## tetragonal Ta4RuNi (I422)
MACE-MPA-0 (machine-learned potential) results
formation enthalpy: -0.20 eV/atom

## trigonal Cd3MgZn2S4Se2 (P3m1)
PBE results
formation enthalpy: -0.78 eV/atom

## MnP-type NiSi (Pnma), (001) surface, 5.5 Å film
RPBE results
electron work function: 4.16 eV
measured: NiSi (Pnma): work function 4.84 eV (approximate value)

## rhombohedral Na3LiNb4O12 (R3)
PBE results
remark: doubtful: it includes the strain energy of another functional's geometry
energy of mixing ΔE_mix (reference states: LiNbO3 and NaNbO3, both in space group R3c): 11.90 meV per atom

## hexagonal ordered W0.5Mo0.5N (P63/mmc), N-site O (O_N), 25% O doping
PBE results
electronic DOS in a window of about ±0.4 eV centered on the Fermi energy: 0.457 states/eV per atom

## ZrTiP2Cl2 (Pm)
MACE-MPA-0+D3(BJ) (machine-learned potential) results
bulk modulus B_0: 25 GPa

## rhombohedral ordered In0.4Ga0.6P (R3m)
PBEsol results
bulk modulus B_0: 75 GPa

## W2Mo2Se6TeS, sheet
PBE results
remark: doubtful: it includes the strain energy of another functional's geometry
formation enthalpy: -0.59 eV/atom

## Mo2S2SeTe (P3m1), neutral Mo vacancy (next to 6 S), 24-atom cell
PBE+D3(BJ) results
remark: doubtful: the moment doesn't fit the electron count, so bands are partly filled on this k-mesh
net μ_spin per cell: 1.486 μ_B
largest single-site spin moment (m_max): 0.247 μ_B

## monoclinic Nb2W2CN3 (Pm), W-site Mn (Mn_W) (next to 2 C and 4 N), 1 in every 6 substituted
PBEsol results
unit-cell edge length a: 5.653 angstrom
unit cell dimension b: 2.899 angstrom
unit-cell parameter c: 5.757 angstrom
average distance from the impurity site to the 6 nearest atoms: 2.236 angstrom
atomic volume change ΔΩ/Ω_0: -0.870 %

## trigonal Ga3AlN3As (P3m1), N-site C (C_N) (site 1 of 6), 16.7% C doping
r2SCAN results
electronic DOS in a window of about ±0.4 eV centered on the Fermi energy: 0.103 states/eV per atom

## ZB InP, (110) slab, thickness t = 8.3 Å
HSE06@PBE results
theoretical smallest direct gap: 1.936 eV
measured: bulk InP (zinc blende, F-43m): band gap 1.34 eV (300 K)

## monoclinic Pb4Si4C5Ge3 (Pm)
optB86b-vdW results
electronic DOS in a window of about ±0.4 eV centered on the Fermi energy: 0.210 states/eV per atom

## antifluorite Ir2P, P-site As (As_P), 1 in every 8 substituted
PBE results
substitutional energy: 1.39 eV

## GeSi2C2Sn (Cm), (010) surface, 5.2 Å film
PBEsol results
surface energy per unit area: 1.49 J/m^2

## Sc2In3AlN6, (010) film, about 10 Å thick (on the ordered crystal's own axes), with P for the outermost N
PBEsol results
theoretical E_g: 0.00 eV

## rhombohedral ordered Si1.5Ge1.5N4 (R-3m)
LDA results
directionally averaged hole effective mass (harmonic mean): 0.661 m_e
maximum phonon frequency at Γ (simulation cell): 892.9 cm^-1

## orthorhombic TiPdSi2 (Pmc21)
MS2 results
electronic DOS in a window of about ±0.2 eV centered on the Fermi energy: 0.381 states/eV per atom

## tetragonal SnSi2Ge3 (I-4m2)
HSEsol results
theoretical smallest direct gap: 0.719 eV

## rhombohedral LiAsF6 (R-3), As-site Sn (Sn_As), 1 in every 4 substituted
r2SCAN results
remark: doubtful: two programs disagree under PBEsol
substitutional energy: 1.90 eV

## orthorhombic ordered Cd0.5Zn0.5O (Pmc21), (010) slab, thickness t = 6.1 Å
LDA results
electron affinity χ: 5.33 eV

## trigonal ordered In0.5Ga0.5N (P3m1)
LDA results
theoretical E_g: 0.45 eV
measured: In0.5Ga0.5N (alloy, wurtzite, P63mc): band gap 1.75 eV (film, 295 K, optical absorption)

## cubic Hf4CN3 (Pm-3m)
PBE results
density: 13.33 g/cm³
mean nearest-neighbour (NN) spacing: 2.287 angstrom
unit-cell edge length a: 4.573 angstrom
average distance d_avg from N to the 6 nearest atoms: 2.287 angstrom
average distance d_avg from C to the 6 nearest atoms: 2.287 angstrom

## monoclinic Li5TaO5 (C2/m), Ta-site W (W_Ta), 1 in every 6 substituted
r2SCAN results
net μ_spin per cell: 1 μ_B
largest single-site spin moment (m_max): 0.386 μ_B